Calculated properties

Measurements on NbN (hexagonal epsilon-NbN, P63/mmc) at ambient pressure find a Poisson's ratio of 0.272 (ceramic, 300 K, ultrasonic interferometry), a longitudinal speed of sound of 8.77 km/s (ceramic, 300 K, ultrasonic interferometry), a transverse speed of sound of 4.91 km/s (ceramic, 300 K, ultrasonic interferometry) and a Debye temperature of 738 K (ceramic, 300 K, from elastic constants, ultrasonic interferometry). r2SCAN gives WC-type NbN (at 5 GPa) an elastic stiffness c33 of 842.6 GPa, an elastic stiffness c44 of 238.5 GPa, a Poisson's ratio νH in the Hill approximation of 0.227, a vL (polycrystal) of 8.971 km s⁻¹, a transverse wave speed cT in a polycrystalline solid of 5.331 km s⁻¹ and a ΘD (elastic) of 797.5 K.

PBEsol predicts that BaAlGaO4 in P1 has an average nearest-neighbor distance around Ga (CN = 4) of 1.841 Å.

PBEsol gives ordered In0.5Ga0.5S in #15 an atomic volume of 23.3 Å³ per atom.

PBEsol predicts that ordered Ba0.25Sr0.75AgP0.5As0.5 in #8 has a GH of 35.72 GPa, a modulus of elasticity (Hill average) of 88.99 GPa, a highest zone-center phonon frequency of the computed cell of 271.2 cm⁻¹, a ΔE_mix vs. P-6m2 Sr2Ag2PAs and P-6m2 Ba2Ag2PAs of 3.955 meV atom⁻¹, a Poisson's ratio νH in the Hill approximation of 0.245 and a vL (polycrystal) of 4.192 km s⁻¹.

WC predicts that K2NaYI6 in R3 (remark: doubtful) has an electron band mass of 2.16 m₀.

SevenNet-0 (machine-learned potential) gives TaAl2 in #180 (at 10 GPa) a lowest optical phonon frequency at Γ (imaginary shown as negative) of 34.11 cm⁻¹.

SevenNet-l3i5 (machine-learned potential) gives Pb3W2N6 in #139 (on the lattice of Ca3W2N6) (remark: without LO-TO splitting) a highest optical phonon frequency at Γ of 698 cm⁻¹.

HISS predicts that VMoGe4 in #12 has a lowest optical phonon frequency at Γ (imaginary shown as negative) of 143.8 cm⁻¹.

HSE12s+SOC gives Pt3Rh in #221 (at 2 GPa) (remark: without LO-TO splitting) a highest optical phonon frequency at Γ of 213 cm⁻¹.

r2SCAN predicts that ordered InP0.5As0.5 in #160 (+2% biaxial strain in the (0001) plane) has an a of 4.332 Å, a cell length c of 41.16 Å, a density of 4.997 g/cm^3, a mean NN distance of 2.602 Å, a minimum first-shell distance around In of 2.564 Å and a longest In bond length in the first coordination shell of 2.650 Å.

BEEF-vdW gives Cr5Pb in #65 (remark: doubtful) a calculated bandgap of 0.00 eV.

r2SCAN predicts that Li3Te in #221 has a calculated bandgap of 0.00 eV.

EAM (force field) gives Co2Ni4Pt3 in C2/m a bulk modulus K of 186 GPa.

Experimentally, NiB (Cmcm) has a resistivity of 50 μΩ cm (295 K) and a resistivity of 50 μΩ cm (298 K). r2SCAN predicts that NiB in #141 has a ρab (phonon-limited, 300 K) of 28.76 uOhm cm, a c-axis ρe-ph at 300 K of 44.00 uOhm cm, an electron-phonon mass enhancement parameter λ of 0.645 and an electron mean free path λ (300 K) of 3.664 nm.

HSE06 predicts that LaAuZn2Ga in I-4m2 has a formation enthalpy of -0.52 eV/atom.

r²SCAN-L predicts that ordered Ba0.5Sr0.5 in #164 has an atomic volume of 59.8 Å³ per atom.